Q: What does DFT-LDA give for VNb2CN2 (space group P3m1, No. 156)?
A: The density of electronic states g(E) within roughly 0.2 eV on either side of the Fermi level is 0.484 states/eV per atom.

Task: estimate the TPSS result for AlB2-type HfB2 (space group P6/mmm).
Answer: density of electronic states g(E) within roughly 0.2 eV on either side of the Fermi level 0.101 states/eV per atom

Task: estimate the GGA-PBEsol result for LiAgAuSn (space group F-43m, No. 216).
Answer: density of electronic states g(E) within roughly 0.2 eV on either side of the Fermi level 0.227 states/eV per atom, elastic modulus C11 84.39 GPa, elastic modulus C12 86.93 GPa and elastic modulus C44 46.91 GPa

Task: estimate the GGA-PBE result for Zr3TaAl2C2 (space group P3m1) (+0.75% uniaxial strain along [0001]).
Answer: density of electronic states g(E) within roughly 0.2 eV on either side of the Fermi level 0.360 states/eV per atom, strain energy 0.510 meV atom⁻¹ and uniaxial stress (+ tensile, − compressive) 1.419 GPa

Q: What does GGA-PBE give for Ir2RhNiAl4 (space group P4mm, No. 99) (biaxially strained by +0.75% in the (001) plane)?
A: The density of electronic states g(E) within roughly 0.2 eV on either side of the Fermi level is 0.393 states/eV per atom, the strain energy is 0.658 meV atom⁻¹ and the mean in-plane stress σ∥ (positive = tensile) is 1.166 GPa.

Task: estimate the LDA (VWN) result for a freestanding sheet of NbWS4.
Answer: density of electronic states g(E) within roughly 0.2 eV on either side of the Fermi level 0.458 states/eV per atom

Task: estimate the GGA-PBEsol result for body-centered cubic tantalum.
Answer: density of electronic states g(E) within roughly 0.2 eV on either side of the Fermi level 1.308 states/eV per atom, average vF 6.102 10⁵ m/s, Voigt–Reuss–Hill shear modulus 71.60 GPa, VRH-averaged elastic modulus E 192.7 GPa, elastic modulus C11 289.4 GPa and elastic modulus C12 167.2 GPa
Measurements on it find a shear modulus of 69.2 GPa (bcc, polycrystal, 298 K), a Young's modulus of 180 GPa (bcc), a C11 of 266 GPa (bcc) and a C12 of 157.4 GPa (single crystal, 300 K).

Q: What does DFT-LDA give for Co3Pt3PdZn (space group P4mm, No. 99)?
A: The density of electronic states g(E) within roughly 0.2 eV on either side of the Fermi level is 1.044 states/eV per atom, the spin polarization near EF is -61.61 % and the largest atomic spin magnetic moment is 1.816 μ_B.

Task: estimate the GGA-PBEsol result for Sr2FeTaO6 (space group P4/mmm, No. 123).
Answer: density of electronic states g(E) within roughly 0.2 eV on either side of the Fermi level 0.268 states/eV per atom, spin polarization near EF -42.89 % and largest atomic spin magnetic moment 3.027 μ_B

Task: estimate the DFT-LDA result for FeNiS4 (space group P2/m) (-1% uniaxial strain along [100]).
Answer: density of electronic states g(E) within roughly 0.2 eV on either side of the Fermi level 0.568 states/eV per atom, strain energy 0.972 meV atom⁻¹ and uniaxial stress (+ tensile, − compressive) -2.156 GPa

Q: What does r²SCAN+rVV10 give for Sr2CdGeO5 (space group Pmm2, No. 25) (in the Ba2CdGeO5 lattice)?
A: The density of electronic states g(E) within roughly 0.2 eV on either side of the Fermi level is 0.133 states/eV per atom.

Q: What does GGA-PBE give for CuIn2 (space group C2/m, No. 12)?
A: The density of electronic states g(E) within roughly 0.2 eV on either side of the Fermi level is 0.341 states/eV per atom and the average vF is 10.76 10⁵ m/s.

Task: estimate the GGA-PBE result for LaCeCu2Sn2 (space group P-3m1) (+3% biaxial strain in the (11-20) plane).
Answer: density of electronic states g(E) within roughly 0.2 eV on either side of the Fermi level 1.651 states/eV per atom, spin polarization near EF 81.43 %, largest atomic spin magnetic moment 0.707 μ_B, strain energy 15.41 meV atom⁻¹ and mean in-plane stress σ∥ (positive = tensile) 3.170 GPa

Task: estimate the AM05 result for VCr2N3 (space group R32, No. 155).
Answer: density of electronic states g(E) within roughly 0.2 eV on either side of the Fermi level 0.696 states/eV per atom

Task: estimate the GGA-PBE result for orthorhombic nickel germanide (space group Pnma, No. 62) (biaxially strained by +3% in the (001) plane).
Answer: density of electronic states g(E) within roughly 0.2 eV on either side of the Fermi level 0.280 states/eV per atom

Task: estimate the GGA-PBEsol result for LaBiRu2O6 (space group R32, No. 155).
Answer: density of electronic states g(E) within roughly 0.2 eV on either side of the Fermi level 0.555 states/eV per atom, spin polarization near EF -59.56 % and largest atomic spin magnetic moment 0.733 μ_B

Task: estimate the vdW-DF-cx result for SnTe2 (space group P-3m1) (on the lattice of PtTe2).
Answer: density of electronic states g(E) within roughly 0.2 eV on either side of the Fermi level 0.392 states/eV per atom and average vF 11.71 10⁵ m/s

Task: estimate the r²SCAN result for LiAu2P2 (space group I4/mmm, No. 139).
Answer: density of electronic states g(E) within roughly 0.2 eV on either side of the Fermi level 0.214 states/eV per atom

Task: estimate the GGA-PBE result for IrAgCd4Al2 (space group R3m, No. 160) (under an applied pressure of 10 GPa).
Answer: density of electronic states g(E) within roughly 0.2 eV on either side of the Fermi level 0.365 states/eV per atom

Q: What does GGA-PBE give for ZrTaNb2N4 (space group Pmm2, No. 25) (under biaxial strain of +2.4% in the (001) plane, other dimensions fixed)?
A: The density of electronic states g(E) within roughly 0.2 eV on either side of the Fermi level is 0.373 states/eV per atom.

Q: What does GGA-PBEsol give for RuCu3 (space group P4/mmm, No. 123) ([110]–[001] shear strain: +4.5%)?
A: The density of electronic states g(E) within roughly 0.2 eV on either side of the Fermi level is 0.799 states/eV per atom, the average vF is 4.232 10⁵ m/s, the strain energy is 7.950 meV atom⁻¹ and the τ is 4.756 GPa.

Q: What does GGA-PBE give for ordered Sn0.5Ge0.25Si0.25 (space group Pmm2, No. 25)?
A: The density of electronic states g(E) within roughly 0.2 eV on either side of the Fermi level is 0.050 states/eV per atom.

Q: What does r²SCAN+rVV10 give for ZrTaC2 (space group R-3m, No. 166) (-1.2% [0001] uniaxial strain)?
A: The density of electronic states g(E) within roughly 0.2 eV on either side of the Fermi level is 0.260 states/eV per atom and the average vF is 7.798 10⁵ m/s.

Q: What does rev-vdW-DF2 give for Mn2SbBr (space group R3m, No. 160) (in the Mn2AsBr lattice)?
A: The density of electronic states g(E) within roughly 0.2 eV on either side of the Fermi level is 0.556 states/eV per atom, the average vF is 2.371 10⁵ m/s and the largest atomic spin magnetic moment is 2.939 μ_B.

Task: estimate the LAK result for PtNi3Si4 (space group R3, No. 146) (biaxially strained by -4.5% in the (0001) plane).
Answer: density of electronic states g(E) within roughly 0.2 eV on either side of the Fermi level 0.416 states/eV per atom

Q: What does GGA-PBE give for Re2FeCu (space group Pmm2, No. 25)?
A: The density of electronic states g(E) within roughly 0.2 eV on either side of the Fermi level is 0.760 states/eV per atom, the average vF is 3.688 10⁵ m/s, the spin polarization near EF is -5.74 % and the largest atomic spin magnetic moment is 1.673 μ_B.

Task: estimate the GGA-PBEsol result for Bi2SbTe3 (space group P-3m1, No. 164).
Answer: density of electronic states g(E) within roughly 0.2 eV on either side of the Fermi level 0.570 states/eV per atom, Voigt–Reuss–Hill shear modulus 15.97 GPa, VRH-averaged elastic modulus E 43.31 GPa, elastic modulus C11 89.54 GPa, elastic modulus C12 44.81 GPa and elastic modulus C13 41.81 GPa

Task: estimate the GGA-PBEsol result for NdIr3B2 (space group P6/mmm, No. 191) (-2.4% [11-20] uniaxial strain).
Answer: density of electronic states g(E) within roughly 0.2 eV on either side of the Fermi level 1.401 states/eV per atom, spin polarization near EF 77.32 %, largest atomic spin magnetic moment 3.028 μ_B and strain energy 8.114 meV atom⁻¹

Task: estimate the r²SCAN result for Sn2SbTaO6 (space group Pmm2).
Answer: density of electronic states g(E) within roughly 0.2 eV on either side of the Fermi level 0.229 states/eV per atom

Task: estimate the GGA-PBEsol result for PdFe (space group R-3m, No. 166) (in the NiFe lattice).
Answer: density of electronic states g(E) within roughly 0.2 eV on either side of the Fermi level 0.945 states/eV per atom, average vF 3.913 10⁵ m/s, spin polarization near EF -5.44 %, largest atomic spin magnetic moment 2.473 μ_B, direction-averaged Drude plasma frequency 7.497 eV and ωp (basal plane) 7.970 eV
As measured, unstrained PdFe (P4/mmm) has an ordered moment of 2.9 μB (for Fe, neutron diffraction).

Q: What does PW91 give for Ru2N (space group R-3m, No. 166) ([0001]–[1-100] shear strain: +5.4%)?
A: The density of electronic states g(E) within roughly 0.2 eV on either side of the Fermi level is 1.084 states/eV per atom, the average vF is 4.188 10⁵ m/s, the strain energy is 3.820 meV atom⁻¹ and the τ is 1.953 GPa.

Task: estimate the GGA-PBE result for ordered NbVW0.5Mo0.5 (space group C2/m, No. 12).
Answer: density of electronic states g(E) within roughly 0.2 eV on either side of the Fermi level 0.500 states/eV per atom, Voigt–Reuss–Hill shear modulus 77.47 GPa and VRH-averaged elastic modulus E 207.1 GPa